Simulation summary

When a neutral native arsenic interstitial (As_i) in InGa5P5As (space group Cm) (pure-element reservoirs, 36-atom supercell) is calculated with SevenNet-0 (machine-learned potential), the defect formation enthalpy ΔHf is 1.41 eV.
When ordered CsNa0.5Li0.5Te0.5Se0.5 (space group I212121) is calculated with DFT (PBEsol), the total (electronic + ionic) dielectric constant is 10.8.
When CsBrClF (space group P63mc) is calculated with DFT (PBEsol), the ΔHf is -1.52 eV per atom.
When a neutral cobalt-site vacancy (V_Co) (next to 4 Co, 2 Nb, 4 Ru and 2 Ta) in Ta-Nb-Ru-Co compound Ta2NbRu4Co5 (space group Pm) (pure-element reservoirs, 24-atom supercell) is calculated with PET-OMat-S (machine-learned potential), the defect formation enthalpy ΔHf is 1.82 eV.
When the zirconium aluminum nitride Zr3AlN (space group Cmcm) is calculated with HSE06 hybrid DFT, the cell volume per atom is 17.3 Å³/atom.
When zirconium-site hafnium (Hf_Zr) in ZrSe2Br2 (space group C2/m) (1 out of 10) is calculated with HSE06+D3, the calculated widest DOS gap near the Fermi level EF is 2.048 eV and the calculated HOMO-LUMO gap is 2.048 eV.
When the potassium cobalt selenide KCo2Se2 (space group I4/mmm) is calculated with r2SCAN meta-GGA (remark: doubtful: it relaxed to a cell whose proportions differ from the given one's by over 8%), the elastic modulus C13 is 24.23 GPa, the elastic modulus C33 is 63.58 GPa, the elastic modulus C44 is 18.72 GPa, the largest on-site spin moment is 2.224 Bohr magnetons, the Hill-averaged Poisson ratio is 0.267 and the longitudinal wave speed cL in a polycrystal is 3.822 km s⁻¹. When it is measured, the ordered moment is 0.6 μB (for Co, powder neutron diffraction).
We ran HSE06 hybrid DFT on CrSiTe3 (space group R-3) and found that its largest on-site spin moment is 3.441 Bohr magnetons. Experiment gives it an ordered moment of 2.8 μB (rhombohedral van der Waals layered, single crystal, for Cr, 2 K, isothermal magnetization).
When a (110) slab of Ti-Nb compound TiNb4 (space group C2/m) (thickness t = 13.0 Å) is calculated with optB86b-vdW, the calculated bandgap energy is 0.00 eV.
When Te substituting for V in scheelite-type YVO4 (space group I41/a) (1 in 4) is calculated with M06-2X, the calculated HOMO-LUMO gap is 4.865 eV, the total spin magnetic moment of the cell is 1 Bohr magnetons and the largest on-site spin moment is 0.376 Bohr magnetons.
When the (010) surface of InAl2N3 (space group Cc) (4.9 Å film) is calculated with r2SCAN+D3(BJ), the E_vac − E_CBM is 3.82 eV.
When a (110) slab of calcium bismuth arsenide Ca2BiAs (space group P4/mmm) (thickness t = 12.5 Å) is calculated with r2SCAN meta-GGA, the γ_surf is 0.50 J/m2.
We ran HSE06 hybrid DFT on a neutral iron-site vacancy (V_Fe) (site 2 of 2) in Y-Fe-Ga compound YFe6Ga6 (space group Immm) (26-atom host supercell) and found that its electronic density of states near the Fermi level (within about 0.4 eV) is 0.352 states/eV per atom, its spin polarization near the Fermi level is -15.30 %, its total spin magnetic moment of the cell is 28.77 Bohr magnetons and its largest on-site spin moment is 2.968 Bohr magnetons.
We ran r2SCAN meta-GGA on a neutral carbon-site vacancy (V_C) (site 2 of 3) in niobium titanium carbide Nb2Ti3C5 (space group R-3m) (pure-element reservoirs, 40-atom supercell) and found that its defect formation enthalpy ΔHf is 0.88 eV.
When ordered MoS1.25Se0.5Te0.25 (space group Pm) is calculated with PET-MAD-S 1.6+D3(BJ) (machine-learned potential), the cell volume per atom is 19.6 Å³/atom.
We ran r2SCAN+rVV10 on gallium-site lead (Pb_Ga) (site 1 of 2) in indium gallium aluminum phosphide InGaAlP3 (space group Pm) (1 out of 4) (remark: doubtful) and found that its total spin magnetic moment of the cell is 0.259 Bohr magnetons and its largest on-site spin moment is 0.037 Bohr magnetons.